First-principles data

Calculations on CdHg2STe2 (No. 156) with GGA-PBEsol yield a unit-cell edge length a of 4.461 Å, a cell length c of 10.90 Å, a ρ of 7.081 g cm⁻³ and a mean nearest-neighbor separation of 2.674 Å.
Calculations on Cu2GaAlO4 (P-3m1) (-3% biaxial strain in the (0001) plane) with GGA-PBEsol yield a unit-cell edge length a of 2.824 Å, a cell length c of 11.50 Å, a ρ of 6.018 g cm⁻³, a mean nearest-neighbor separation of 1.871 Å, a smallest first-neighbour distance of copper of 1.851 Å and a maximum first-shell bond length around copper of 1.857 Å.
Calculations on PbHgSSe (No. 160) (under an applied pressure of 1 GPa) with GGA-PBEsol yield a unit-cell edge length a of 4.096 Å, a cell length c of 19.65 Å, a ρ of 9.051 g cm⁻³, a mean nearest-neighbor separation of 2.823 Å, a smallest first-neighbour distance of selenium of 2.842 Å and a maximum first-shell bond length around selenium of 2.994 Å.
Calculations on ZnAl (No. 166) (+2% (0001) biaxial strain) with GGA-PBE yield a unit-cell edge length a of 2.929 Å, a cell length c of 13.09 Å, a ρ of 4.731 g cm⁻³, a mean nearest-neighbor separation of 2.760 Å, a smallest first-neighbour distance of zinc of 2.760 Å and a maximum first-shell bond length around zinc of 2.929 Å.
Calculations on MoSTe (No. 164) (-0.8% (0001) biaxial strain) with PBE+D3(BJ) yield a unit-cell edge length a of 3.292 Å, a cell length c of 12.97 Å, a ρ of 6.970 g cm⁻³, a mean nearest-neighbor separation of 2.510 Å, a smallest first-neighbour distance of molybdenum of 2.413 Å and a maximum first-shell bond length around molybdenum of 2.705 Å.
Calculations on K2ZnVO4 (Cmc21) with PBE+U yield a unit-cell edge length a of 6.018 Å, a unit cell dimension b of 12.26 Å and a cell length c of 7.679 Å.
With PBE+U, we obtain for Gd3Pt6NiC2 (No. 194) a unit-cell edge length a of 5.532 Å and a cell length c of 14.80 Å.
With GGA-PBE, we obtain for ordered Zr0.5Ti0.5Si (No. 47) (under an applied pressure of 9 GPa) a unit-cell edge length a of 3.742 Å, a unit cell dimension b of 3.843 Å, a cell length c of 4.251 Å, a ρ of 5.303 g cm⁻³, a mean nearest-neighbor separation of 2.682 Å and a smallest first-neighbour distance of silicon of 2.682 Å.
Calculations on VSnSe4 (No. 164) (uniaxial [11-20] strain of -1.5%) with PBE+D3(BJ) yield a unit-cell edge length a of 3.647 Å, a cell length c of 11.71 Å, a ρ of 6.037 g cm⁻³, a mean nearest-neighbor separation of 2.604 Å, a smallest first-neighbour distance of tin of 2.673 Å and a maximum first-shell bond length around tin of 2.682 Å.
Calculations on Sb2Se2Te (No. 160) (+1% (0001) biaxial strain) with PBE+D3(BJ) yield a unit-cell edge length a of 4.148 Å, a cell length c of 28.29 Å, a ρ of 6.252 g cm⁻³, a mean nearest-neighbor separation of 2.918 Å, a smallest first-neighbour distance of tellurium of 2.974 Å and a maximum first-shell bond length around tellurium of 2.974 Å. As measured, unstrained Sb2Se2Te (R3m) has a = 4.112, c = 29.495 Å (diffraction).
With GGA-PBEsol, we obtain for Ga3P2Sb (No. 119) (-1.5% (110) biaxial strain) a unit-cell edge length a of 4.003 Å, a cell length c of 16.71 Å, a ρ of 4.876 g cm⁻³, a mean nearest-neighbor separation of 2.410 Å, a smallest first-neighbour distance of gallium of 2.379 Å and a maximum first-shell bond length around gallium of 2.565 Å.
With PBE+U, we obtain for Cu2NiO2F (P-3m1) a unit-cell edge length a of 3.019 Å and a cell length c of 15.65 Å.
With r²SCAN, we obtain for ordered Hf0.5Ti0.5NbCN (No. 156) a unit-cell edge length a of 3.073 Å, a cell length c of 10.70 Å, a ρ of 8.811 g cm⁻³, a mean nearest-neighbor separation of 2.203 Å, a smallest first-neighbour distance of hafnium of 2.235 Å and a maximum first-shell bond length around hafnium of 2.275 Å.
With GGA-PBEsol, we obtain for PtPdGeSi (Pm) (-2% uniaxial strain along [100]) a unit-cell edge length a of 5.563 Å, a unit cell dimension b of 3.602 Å, a cell length c of 6.099 Å, a ρ of 10.93 g cm⁻³, a mean nearest-neighbor separation of 2.448 Å and a smallest first-neighbour distance of silicon of 2.398 Å.
With GGA-PBE, we obtain for GeSb2SeTe3 (No. 44) a unit-cell edge length a of 5.972 Å, a unit cell dimension b of 6.103 Å, a cell length c of 12.41 Å, a ρ of 5.712 g cm⁻³ and a mean nearest-neighbor separation of 2.797 Å.
Calculations on Sr3Ru2S7 (No. 12) (under an applied pressure of 1 GPa) with GGA-PBEsol yield a unit-cell edge length a of 6.158 Å, a unit cell dimension b of 6.268 Å, a cell length c of 13.07 Å, a ρ of 4.653 g cm⁻³, a mean nearest-neighbor separation of 2.474 Å and a Ru-site bond length averaged over the 6 nearest neighbours of 2.385 Å.
Calculations on an isolated sheet of HfZr2S6 (uniaxially strained in-plane by +0.75%, normal to a shortest lattice vector) with GGA-PBEsol yield a unit-cell edge length a of 3.615 Å, a unit cell dimension b of 18.94 Å, a mean nearest-neighbor separation of 2.538 Å, a geometric thickness (center to center of the outermost atoms) of 2.898 Å, a smallest first-neighbour distance of hafnium of 2.530 Å and a maximum first-shell bond length around hafnium of 2.531 Å.
With r²SCAN, we obtain for NbW2CN2 (No. 156) (under an applied pressure of 2 GPa) a unit-cell edge length a of 3.088 Å, a cell length c of 18.10 Å, a ρ of 11.12 g cm⁻³ and a mean nearest-neighbor separation of 1.962 Å.
With GGA-PBEsol, we obtain for WMo2Si6 (C222) (-1.5% uniaxial strain along [010]) a unit-cell edge length a of 4.587 Å, a unit cell dimension b of 7.806 Å, a cell length c of 6.608 Å, a ρ of 7.639 g cm⁻³, a mean nearest-neighbor separation of 2.554 Å and a smallest first-neighbour distance of molybdenum of 2.560 Å.
Calculations on Ag4In (No. 187) (+3.6% (0001) biaxial strain) with GGA-PBEsol yield a unit-cell edge length a of 3.095 Å, a cell length c of 22.49 Å, a ρ of 9.726 g cm⁻³, a mean nearest-neighbor separation of 2.861 Å, a smallest first-neighbour distance of silver of 2.829 Å and a maximum first-shell bond length around silver of 3.095 Å.
Calculations on Au2CuSn3 (No. 164) (uniaxial [0001] strain of +0.75%) with GGA-PBEsol yield a unit-cell edge length a of 4.258 Å, a cell length c of 16.16 Å, a ρ of 10.65 g cm⁻³, a mean nearest-neighbor separation of 2.711 Å, a smallest first-neighbour distance of gold of 2.609 Å and a maximum first-shell bond length around gold of 2.849 Å.
Calculations on Co2RuO4 (No. 74) (uniaxial [010] strain of +1%) with GGA-PBE yield a unit-cell edge length a of 5.544 Å, a unit cell dimension b of 6.017 Å, a cell length c of 8.593 Å, a ρ of 6.557 g cm⁻³, a mean nearest-neighbor separation of 1.952 Å and a smallest first-neighbour distance of cobalt of 1.935 Å.
Calculations on an isolated sheet of ordered InTe0.5Se0.25S0.25 with GGA-PBE yield a unit-cell edge length a of 4.203 Å, a unit cell dimension b of 7.270 Å, a mean nearest-neighbor separation of 2.735 Å and a geometric thickness (center to center of the outermost atoms) of 5.515 Å.
Calculations on SnHfO2S (P4/mmm) (at 6 GPa) with r²SCAN yield a unit-cell edge length a of 4.027 Å, a cell length c of 5.043 Å, a ρ of 7.335 g cm⁻³, a mean nearest-neighbor separation of 2.282 Å, a smallest first-neighbour distance of sulfur of 2.521 Å and a maximum first-shell bond length around sulfur of 2.848 Å.